[mBEEF] orthorhombic GeTi₃ (Cmcm): electronic density of states near the Fermi level (within about 0.2 eV) = 0.809 states/eV per atom
[HSE06] cubic AgMg₂Ni (Fm3̄m), on the lattice of Mg2PtAg: electronic density of states near the Fermi level (within about 0.2 eV) = 0.335 states/eV per atom, maximum local spin moment = 0.001 μB
[GGA-PBEsol] trigonal AuInPd₄ (P3m1): electronic density of states near the Fermi level (within about 0.2 eV) = 1.013 states/eV per atom, Voigt–Reuss–Hill shear modulus = 36.77 GPa, E_VRH = 102.7 GPa, stiffness matrix element C11 = 190.3 GPa, stiffness matrix element C12 = 144.7 GPa, stiffness matrix element C13 = 135.3 GPa
[LDA] trigonal OV₂ (P3̄m1): electronic density of states near the Fermi level (within about 0.2 eV) = 0.685 states/eV per atom, ⟨vF⟩ = 2.531 10⁵ m/s
[r²SCAN] tetragonal NiTa₇ (P4/mmm), on the lattice of TiTa7: electronic density of states near the Fermi level (within about 0.2 eV) = 0.763 states/eV per atom
[r²SCAN] tetragonal AgLuO (P4/nmm): electronic density of states near the Fermi level (within about 0.2 eV) = 0.151 states/eV per atom
[PBEsol+SOC] orthorhombic Fe₂Ni (Cmmm): electronic density of states near the Fermi level (within about 0.2 eV) = 1.077 states/eV per atom, maximum local spin moment = 2.392 μB, largest single-atom μ_orb (magnitude) = 0.052 μB
[vdW-DF3-opt2] cubic NbTiVW (F4̄3m), +1.5% biaxial strain in the (001) plane, other dimensions held: electronic density of states near the Fermi level (within about 0.2 eV) = 1.723 states/eV per atom, ⟨vF⟩ = 3.721 10⁵ m/s, energy difference ΔE with respect to the unstrained lattice = 8.714 meV per atom, average in-plane normal stress (+ tensile, − compressive) = 5.819 GPa
[TPSS] Sn4MgS5 (R-3m), on the lattice of Pb4MgS5: electronic density of states near the Fermi level (within about 0.2 eV) = 0.024 states/eV per atom
[r²SCAN] hexagonal Cd₂InN (P6₃/mmc): electronic density of states near the Fermi level (within about 0.2 eV) = 0.412 states/eV per atom
[mBEEF] Sc2InS (R3m): electronic density of states near the Fermi level (within about 0.2 eV) = 0.537 states/eV per atom
[optB88-vdW] LaGa2 (Fd-3m): electronic density of states near the Fermi level (within about 0.2 eV) = 0.617 states/eV per atom
[HSE06] ZnNi (R-3m): electronic density of states near the Fermi level (within about 0.2 eV) = 0.470 states/eV per atom
[WC] tetragonal Au₂GeLaSi (I4mm): electronic density of states near the Fermi level (within about 0.2 eV) = 0.272 states/eV per atom
[r²SCAN] rhombohedral Hf₃N₃Nb (R3m): electronic density of states near the Fermi level (within about 0.2 eV) = 0.375 states/eV per atom
[optB88-vdW] Sc2AuO2 (I4/mmm): electronic density of states near the Fermi level (within about 0.2 eV) = 0.181 states/eV per atom
[HSE06] Ba2CuO2F2 (I4/mmm), +3.6% shear strain between [110] and [001]: electronic density of states near the Fermi level (within about 0.2 eV) = 0.085 states/eV per atom, energy difference ΔE with respect to the unstrained lattice = 1.682 meV per atom, shearing stress (τ) = 0.935 GPa
[r²SCAN+SOC] tetragonal AsGaTi (P4/nmm): electronic density of states near the Fermi level (within about 0.2 eV) = 0.635 states/eV per atom
[SCAN] hexagonal AlNb (P6₃/mmc): electronic density of states near the Fermi level (within about 0.2 eV) = 0.567 states/eV per atom, ⟨vF⟩ = 5.303 10⁵ m/s
[HISS] tetragonal CoInSc₂ (P4/mmm): electronic density of states near the Fermi level (within about 0.2 eV) = 0.335 states/eV per atom, spin polarisation near the Fermi level = 3.96 %, maximum local spin moment = 1.845 μB
[LDA] trigonal Hf₂S₄Te₂Zr (P3m1): electronic density of states near the Fermi level (within about 0.2 eV) = 0.272 states/eV per atom
[GGA-PBEsol] orthorhombic AlAs₂Ga₄N₃ (Imm2): electronic density of states near the Fermi level (within about 0.2 eV) = 0.064 states/eV per atom, Voigt–Reuss–Hill shear modulus = 61.06 GPa, E_VRH = 155.3 GPa, Poisson's ratio (Voigt–Reuss–Hill average) = 0.272, empirical Vickers hardness estimate = 9.220 GPa, vL (polycrystal) = 5.889 km s⁻¹
[WC] tetragonal Ag₂BeGeTe₄ (I4̄2m): electronic density of states near the Fermi level (within about 0.2 eV) = 0.290 states/eV per atom
[HSE06] hexagonal Nb₂Ni (P6₃/mmc): electronic density of states near the Fermi level (within about 0.2 eV) = 0.938 states/eV per atom
[LDA] hexagonal NScTi (P6̄m2), on the lattice of ScZrN: electronic density of states near the Fermi level (within about 0.2 eV) = 0.651 states/eV per atom
[r²SCAN-L] tetragonal Au₅Y (P4/mmm): electronic density of states near the Fermi level (within about 0.2 eV) = 0.318 states/eV per atom
[TM] HfPt7 (Fm-3m): electronic density of states near the Fermi level (within about 0.2 eV) = 0.988 states/eV per atom
[HSE06] CuNi4Zn5 (P4/mmm): electronic density of states near the Fermi level (within about 0.2 eV) = 0.239 states/eV per atom
[r²SCAN+SOC] tetragonal Ag₂HgSbTe₄ (I4̄2m): electronic density of states near the Fermi level (within about 0.2 eV) = 0.437 states/eV per atom
[LDA (VWN)] RhPdCuAl (F-43m): electronic density of states near the Fermi level (within about 0.2 eV) = 0.278 states/eV per atom, ⟨vF⟩ = 6.300 10⁵ m/s
[optB88-vdW] IrRuSi2 (Pmn21): electronic density of states near the Fermi level (within about 0.2 eV) = 0.319 states/eV per atom
[r²SCAN] Al, -1.2% uniaxial strain along [111]: electronic density of states near the Fermi level (within about 0.2 eV) = 0.348 states/eV per atom, ⟨vF⟩ = 15.38 10⁵ m/s, Drude plasma energy ħω_p averaged over directions = 12.38 eV, ωp (basal plane) = 12.49 eV, c-axis Drude plasma frequency = 12.18 eV, directionally averaged resistivity–mean free path product = 5.288 10⁻¹⁶ Ω m² [measured: unstrained Al (Fm-3m): plasma energy 12.5 eV (Drude fit to optical data), plasma energy 12.3 eV (Drude fit to optical data), plasma energy 14.76 eV (Drude fit to measurements, epsilon infinity taken as 1), product of resistivity and mean free path 7.6 10⁻¹⁶ Ω m² (single crystal, by Fuchs' model, residual resistivity against thickness)]